{"compound": "monoclinic trilithium tantalate", "space_group": "C2/m", "system": "-2% (001) biaxial strain", "method": "HSE06", "theoretical E_g [eV]": 3.8, "measured": "unstrained Li3TaO4 (alloy, Fm-3m): band gap 4.65 eV"}
{"compound": "Pd3Zn", "space_group": "Pm-3m", "system": "+1.5% biaxial strain in the (001) plane", "method": "r2SCAN", "softest optical mode frequency at q = 0 (negative if unstable) [1/cm]": 121.8}